DFT results

Formula & Symmetry & Case & Functional & Remark & Result & measured \\
\hline
CsGeH & P21/m & - & PBEsol & - & electron band mass 0.19 m0 & - \\
Sb4Ta2O11 & P-1 & - & r2SCAN & doubtful: a label or description may not fit the structure that was computed & d_max from Sb to its first coordination shell 2.664 Å & - \\
Ga2AuPSe2 & I-4m2 & - & PET-OMAD-S (machine-learned potential) & - & formation energy from the elements -0.31 eV per atom & - \\
spinel Mg2GeO4 & - & pressure: 10 GPa & WC & - & volume per atom 9.7 A^3/atom & Mg2GeO4 (Fd-3m) at ambient pressure: volume = 10.01 Å³/atom (diffraction) \\
MnPtRu2 & Pmmm & - & PBEsol+DMFT & - & calculated energy gap 0.00 eV & - \\
Zr3O & P6_322 & - & SevenNet-0 (machine-learned potential) & - & bulk modulus K 102 GPa & - \\
FeRh3Al2 & P4/mmm & -0.8% biaxial strain in the (001) plane & PBEsol+DMFT & - & largest lasting magnetic moment of any d shell in the paramagnetic regime 2.918 Bohr magnetons; highest instantaneous on-site magnetic moment of the d electrons 3.053 Bohr magnetons & - \\
ordered Hf0.5Ti0.5Si2 & F222 & biaxial ε_∥ = -1.2%, (001) plane & PBEsol & doubtful & strain energy 4.812 meV/atom & - \\